{"formula": "Al6P3As2Sb", "sg": "C2", "xc": "DFT-PBEsol", "electron effective mass m* [m0]": 0.28}
{"formula": "Mo6RuNi", "sg": "Pm-3", "xc": "DFT-PBE", "density of states within about 0.4 eV of the Fermi energy [states/eV per atom]": 1.097}
{"formula": "CsRbPtI6", "sg": "F-43m", "xc": "PET-MAD-S 1.6 (machine-learned potential)", "E_f [eV atom⁻¹]": -1.1}
{"formula": "fluorite-type NiSi2(111) slab", "case": "d_slab = 12.6 Å", "xc": "DFT-PBE", "average nearest-neighbor distance [Å]": 2.337, "film thickness measured between the outermost atomic centers [Å]": 10.78, "minimum interatomic distance [Å]": 2.320}
{"formula": "Al3GaTe2SeS", "case": "2D form", "xc": "DFT-PBEsol", "average nearest-neighbor distance [Å]": 2.468, "height difference Δz between the highest and lowest atoms [Å]": 5.293, "lattice parameter along the a axis [Å]": 3.848, "unit cell dimension b [Å]": 6.627, "average distance from Ga to its 4 nearest neighbors [Å]": 2.538, "average distance from Al to its 4 nearest neighbors [Å]": 2.526}
{"formula": "GeSSe", "sg": "P3m1", "case": "2D form, thickness of 3 layers", "xc": "PBEsol0", "remark": "doubtful: the step to a band edge, which was taken from another method's bands, may not hold here", "CBM depth below vacuum [eV]": 5.9}
{"formula": "paraelectric CsH2PO4", "xc": "PBE0@PBE", "theoretical largest gap near EF [eV]": 7.958, "theoretical HOMO-LUMO energy gap ΔEHL [eV]": 7.958}
{"formula": "AlGaN2(100) slab", "sg": "P-4m2", "case": "d_slab = 11.0 Å", "xc": "PBE+D3(BJ)", "theoretical bandgap [eV]": 2.0}
{"formula": "Lu", "sg": "P63/mmc", "case": "(11-20) surface, 8.6 Å film", "xc": "DFT-r2SCAN", "average nearest-neighbor distance [Å]": 3.332, "film thickness measured between the outermost atomic centers [Å]": 6.848, "minimum interatomic distance [Å]": 3.329}
{"formula": "TiSiO4", "sg": "F-43m", "case": "Sb substituting for Si, 1 in 4", "xc": "DFT-PBEsol", "cell spin magnetic moment [μ_B]": 1, "largest atomic spin magnetic moment [μ_B]": 0.208}
{"formula": "CdZn2S2Se", "sg": "P3m1", "case": "Al_{Zn} (next to 3 S and 1 Se), 1 of 8 replaced", "xc": "DFT-PBEsol", "energy of substitution [eV]": 0.7}
{"formula": "Ge3N4", "sg": "P31c", "lab value": "Ge3N4 (phase not stated): formation enthalpy -61.9 kJ/mol (298 K)", "xc": "PET-OMat-S (machine-learned potential)", "E_f [eV atom⁻¹]": -0.1}
{"formula": "ullmannite-type PdSbSe", "lab value": "a = 6.323 Å", "xc": "DFT-PBEsol", "lattice parameter along the a axis [Å]": 6.312}
{"formula": "RuNiSi2", "case": "(110) surface slab, ca. 8 Å thick, outermost ruthenium exchanged for vanadium", "xc": "DFT-PBEsol", "net magnetization [μ_B/atom]": 0.2}
{"formula": "CsRbAl2As2O7", "sg": "Imm2", "xc": "DFT-PBEsol", "electron effective mass m* [m0]": 1.17}
{"formula": "NiZnSb", "sg": "F-43m", "case": "Fe substituting for Ni, 1 in 8", "xc": "DFT-PBEsol", "lattice parameter along the a axis [Å]": 5.861, "average distance from the dopant site to its 8 nearest neighbors [Å]": 2.542, "ΔV/V (per-atom volumes) [%]": 0.282}
{"formula": "FeCo4", "sg": "Immm", "xc": "MEAM (force field)", "Hill shear modulus [GPa]": 77.66, "E_VRH [GPa]": 206.0}
{"formula": "Mo3ReS8", "sg": "Cm", "xc": "optB86b-vdW", "remark": "doubtful", "density of states within about 0.4 eV of the Fermi energy [states/eV per atom]": 0.347}
{"formula": "Y2TaNbO8", "sg": "P2", "case": "Nb_{Y}^0 (site 2 of 2), supercell size: 24 atoms", "xc": "DFT-PBE", "cell spin magnetic moment [μ_B]": 2.001}
{"formula": "diamond-cubic Ge(111) slab", "sg": "Fd-3m", "case": "d_slab = 6.7 Å, hydrogen termination", "xc": "HSEsol", "theoretical minimum direct energy gap [eV]": 1.210}
{"formula": "3C-AlN", "lab value": "band gap 5.34 eV (zincblende)", "xc": "AM05", "theoretical largest gap near EF [eV]": 3.169, "theoretical HOMO-LUMO energy gap ΔEHL [eV]": 3.169}
{"formula": "TiSiN2O(010) slab", "sg": "Cc", "case": "d_slab = 5.8 Å", "xc": "HSEsol", "theoretical bandgap [eV]": 3.2}
{"formula": "Al6As3Sb2P", "sg": "Cm", "xc": "DFT-r2SCAN", "theoretical bandgap [eV]": 1.4}
{"formula": "Rb2OsBr6", "sg": "Fm-3m", "xc": "WC", "net magnetization [μ_B/atom]": 0.2}